Simulation summary

PET-OMat-S (machine-learned potential) gives Ti2NbTaSi8 [Pmm2] a Voigt–Reuss–Hill shear modulus of 81.45 GPa, an aggregate Young's modulus Y (VRH) of 205.4 GPa, a Poisson's ratio (Voigt–Reuss–Hill average) of 0.261, a polycrystalline longitudinal sound velocity of 6.715 km/s, a polycrystalline shear wave velocity of 3.820 km/s and a θD from the mean sound velocity of 515.7 K.
DFT (PBEsol) predicts that HfVO4 [P4/mmm] (at 12 GPa) has a DOS within ~0.2 eV of EF of 0.326 states/eV per atom, a spin polarisation of the electronic states near the Fermi level of 100 % and a maximum local spin moment of 1.062 Bohr magnetons.
RPBE+U predicts that a 2D form of CrOCl (in-plane εxx = εyy = +0.8%) has a magnetic moment per atom of 1.0 μ_B/atom.
DFT-LDA gives MgLaAlO4 [I4mm] a formation enthalpy of -2.9 eV/atom.
PBE+D3 predicts that LaAlO3 [Imma] (biaxial ε∥ = -2%, (001) plane) has a hole eff. mass (directional harmonic avg.) of 0.989 m_0.
DFT (PBEsol) predicts that Ir4Pd4GeSi7 [Pm] has a DOS within ~0.4 eV of EF of 0.240 states/eV per atom.
DFT (PBE) predicts that Ca2As [I4/mmm] has a formation enthalpy of -0.9 eV/atom.
rev-vdW-DF2 gives W2SSe3 [P3m1] (biaxial ε∥ = -1.2%, (0001) plane) a lattice constant a of 3.229 Å, a cell parameter along the c axis of 12.99 Å, a density of 9.015 g/cm^3, a mean nearest-neighbour distance of 2.497 Å, a d_min(W–first shell) of 2.421 Å and a maximum first-shell W–neighbour separation r_max of 2.540 Å.
DFT (PBE) predicts that Li2PbGa [P4/mmm] (lattice parameters set to Li2PbSn values) (remark: doubtful: the k-mesh, or the interpolation on it, may be too coarse) has a DOS within ~0.2 eV of EF of 0.330 states/eV per atom and a Fermi velocity averaged over the Fermi surface of 8.862 10⁵ m/s.
r2SCAN+D3(BJ) gives W2Mo2S7Se [Pm] (biaxial ε∥ = -2.4%, (001) plane) a calculated energy band gap of 1.1 eV.
DFT (PBEsol) gives InGaScAlO6 [Cm] (+3% [010] uniaxial strain) a lattice constant a of 11.66 Å, a lattice constant b of 3.194 Å, a cell parameter along the c axis of 6.441 Å, a density of 5.105 g/cm^3, a mean nearest-neighbour distance of 1.924 Å and a d_min(O–first shell) of 1.816 Å.
In experiments on unstrained Fe3P (Fe3P type, I-4), a = 9.11, c = 4.46 Å. In experiments on unstrained Fe3P (I-4), the density is 7.21 g/cm³ (X-ray). DFT (PBEsol) gives schreibersite (Fe3P) (+1% [001] uniaxial strain) a lattice constant a of 8.867 Å, a cell parameter along the c axis of 4.357 Å, a density of 7.697 g/cm^3, a mean nearest-neighbour distance of 2.235 Å, a d_min(Fe–first shell) of 2.212 Å and a maximum first-shell Fe–neighbour separation r_max of 2.905 Å.
SCAN gives TeO2Se [P4/mmm] (lattice parameters set to WO2Se values) a DOS within ~0.2 eV of EF of 0.665 states/eV per atom and a Fermi velocity averaged over the Fermi surface of 3.359 10⁵ m/s.
Measurements on unstrained FeSe (P63/mmc) find a volume of 17.06 Å³/atom (diffraction). CHGNet 0.3.0 (machine-learned potential) predicts that FeSe [P63/mmc] (-0.75% uniaxial strain along [1-100]) has a V/N of 16 Å^3/atom.
PET-OMat-S (machine-learned potential) gives GaB4P5 [Cm] (biaxial ε∥ = +2.4%, (001) plane) a V/N of 14 Å^3/atom.
PBE+U gives NaCr2O4 [Pnma] a formation enthalpy of -2.2 eV/atom.